| crystal | space group | case | theory | remark | result | measured |
|---|---|---|---|---|---|---|
| TiSi3O8 | No. 65 | biaxially strained by -1.6% in the (100) plane | LDA | - | hole mass (harmonic mean over directions) 1.513 m_e | - |
| Nb4AsP3 | No. 9 | Cc ordered phase, 38% dissimilar pairs | PET-MAD-S 1.6 (machine-learned potential) | - | energy relative to the C2 order -5.753 meV/atom | - |
| ZrSSe | No. 156 | uniaxial strain ε = -2.4% along [11-20] | GFN1-xTB (tight binding) | doubtful: it relaxed to a cell whose proportions differ from the given one's by over 8% | lowest optical phonon at the zone centre (negative if imaginary) 122.5 cm⁻¹ | - |
| Ge2V2Te5 | P-3m1 | - | rVV10 | - | energy of formation -0.08 eV per atom | - |
| 3C-silicon carbide | - | - | PBE0 | - | calculated band gap 3.25 eV | band gap = 2.39 eV (3C) |
| In5Al3P7As | No. 8 | biaxially strained by +3% in the (001) plane | GLLB-SC | - | calculated band gap 2.10 eV | - |
| c-boron nitride | - | - | r2SCAN+D3(BJ)-ATM | - | mean electronic relative permittivity 4.450; long-wavelength refractive index (mean over directions) 2.109; birefringence (extraordinary less ordinary index) 0.000 | electronic permittivity = 4.5 (zincblende), refractive index = 2.117 (zincblende, nominally at 540-590 nm); BN (hexagonal layered (hBN), P63/mmc): size of the birefringence = 0.9 (single crystal, at 250 nm, optically negative, imaging spectroscopic ellipsometry) |
| Pb3ZrTi2O9 | Pm | - | PBEsol | - | volume 13.2 Å³ per atom | - |
| GeSiO4 | No. 173 | - | WC | - | mean electron mass 0.56 electron masses | - |
| ReCoSi2 | P21 | - | TPSS | doubtful: it includes the strain energy of another functional's geometry | energy of formation -0.44 eV per atom | - |
| Ga7AlP8 | No. 115 | biaxially strained by -2.4% in the (001) plane | r2SCAN+D3(BJ) | - | calculated band gap 1.56 eV | - |
| Sr2ZrTiO6 | No. 87 | - | r2SCANh | - | calculated smallest direct gap 3.882 eV | - |